First-principles data

When Mo4WRu [P4/mmm] is calculated with r²SCAN, the mean atomic volume is 15.4 Å3/atom.
When HfTaNbC3 [I4mm] is calculated with r2SCAN+D3(BJ)+SOC, the mean atomic volume is 11.4 Å3/atom.
We ran LDA on Cd1 P4 S1 Tl4 [R3m] (at 0.5 GPa) and found that its mean atomic volume is 26.1 Å3/atom.
When Br1 Cl1 F4 K6 [C2/m] is calculated with r²SCAN, the mean atomic volume is 24.6 Å3/atom.
When Ge1 Ir2 Ni2 Si1 [P4mm] is calculated with LAK, the mean atomic volume is 13.1 Å3/atom.
We ran HSE06 on Ag2CdGeS2Te2 [Fmm2] and found that its mean atomic volume is 27.6 Å3/atom.
When TaTi2Mo5 [I4/mmm] is calculated with r2SCAN+SOC, the mean atomic volume is 15.9 Å3/atom.
We ran vdW-DF-C09 on Ag1 La1 O1 Se1 [P4/nmm] and found that its mean atomic volume is 19.4 Å3/atom.
When SrZrAs2O8 [C2/m] (at 12 GPa) is calculated with BEEF-vdW, the mean atomic volume is 13.0 Å3/atom.
When Cu1 Hf1 Zr4 [P4/mmm] is calculated with PET-OMAD-S (machine-learned potential), the mean atomic volume is 20.3 Å3/atom.
When Pb1 Se2 [I4/mcm] is calculated with LDA, the mean atomic volume is 25.5 Å3/atom.
When Ir2 S4 Zn1 [Fd-3m] is calculated with PET-OMAD-S (machine-learned potential), the mean atomic volume is 17.5 Å3/atom.
We ran r2SCAN+rVV10 on Ti2InS [R3m] and found that its mean atomic volume is 17.6 Å3/atom.
We ran LDA on ilmenite MgTiO3 (+2% biaxial strain in the (11-20) plane) and found that its mean atomic volume is 10.3 Å3/atom. Experiment gives unstrained MgTiO3 (R-3) a volume of 10.25 Å³/atom (diffraction).
We ran PBEsol on InAl3N3P [P3m1] and found that its mean atomic volume is 13.8 Å3/atom.
We ran r2SCAN+SOC on Cd1 In1 Sr1 [Imm2] and found that its mean atomic volume is 29.2 Å3/atom.
We ran B3LYP on Al1 As5 B2 Ga2 [Cm] and found that its mean atomic volume is 19.6 Å3/atom.
When Nb8 Tl1 [Fmmm] is calculated with GFN1-xTB (tight binding) (remark: doubtful: it relaxed to a cell whose proportions differ from the given one's by over 8%), the mean atomic volume is 22.9 Å3/atom.
We ran MACE-MPA-0 (machine-learned potential) on Heusler ZrPd2Al (+1% biaxial strain in the (001) plane) and found that its mean atomic volume is 17.0 Å3/atom.
We ran HSE06 on Ca3GeO [Imma] (+0.75% biaxial strain in the (001) plane) and found that its mean atomic volume is 21.3 Å3/atom. As measured, unstrained Ca3GeO (Pm-3m) has a volume of 21.14 Å³/atom (diffraction).
We ran N12 on Ti6In2O [P-3m1] and found that its mean atomic volume is 15.8 Å3/atom.
When Cu1 Ge1 Sr2 [Amm2] is calculated with PBEsol, the mean atomic volume is 27.7 Å3/atom.
When KIF2 [P63/mmc] (-1.5% biaxial strain in the (10-10) plane) is calculated with HSE06, the mean atomic volume is 26.3 Å3/atom.
We ran rVV10 on Mo2 S5 Se1 V1 [P3m1] and found that its mean atomic volume is 18.6 Å3/atom.